LuHfTe [I4/mmm, tetragonal] / r2SCAN+rVV10 / formation energy: -0.74 eV/atom
Li2PbGeS4 [I-42m, tetragonal] / DD-RSH-CAM with spin-orbit coupling / calculated excess of the least direct gap over the band gap by DD-RSH-CAM: 0.04 eV
BPO4 [C2221] / r²SCAN / net magnetic moment: 0.00 μB/atom
CeCo2Al6 [Pmma, orthorhombic] / r²SCAN / formation energy: -0.30 eV/atom
NaNiF3 [Pnma, orthorhombic] / GGA-PBE / calculated least direct gap: 1.65 eV
U2Ni2In [P4/mbm, tetragonal] / r²SCAN / calculated band gap: 0.00 eV
Sc3Pt2AuIn3 [P-62m, hexagonal] / r²SCAN / net magnetic moment: 0.00 μB/atom
ordered CsBr0.5Cl0.5 [R-3m, rhombohedral] / r2SCAN+rVV10 / formation energy: -2.16 eV/atom
Cs2Cr3P3 [Amm2, orthorhombic] / r2SCAN+rVV10 / largest atomic moment: 2.71 μB / magnetisation: 0.15 T / size of the spin polarisation at Fermi level: 40 % / lead of parallel spins over the best other order: -177.3 meV per magnetic atom
AgBiTe2 [P4/mmm, tetragonal] / r2SCAN+rVV10 / volume: 29.3 Å³/atom; vs measured: AgBiTe2 (P-3m1): volume 29.89 Å³/atom (diffraction)
Ta6Os3Cu [R3m, rhombohedral] / GGA-PBE / net magnetic moment: 0.00 μB/atom
Mn2Ge [I4/mmm, tetragonal] / r²SCAN / energy above competing phases: 28 meV/atom / states at Fermi level: 0.51 per eV per atom